DFT results

ZnO in R3m was studied in PET-OMat-S (machine-learned potential), where its cell volume per atom equals 12.4 Å3/atom. When ZnO (P63mc) is measured, the volume is 11.90 Å³/atom (293 K, diffraction).

Within PBEsol, Cd5S3Se2 in I-4m2 is found to have a lowest zone-centre optic mode frequency (negative when imaginary) of 35.47 1/cm.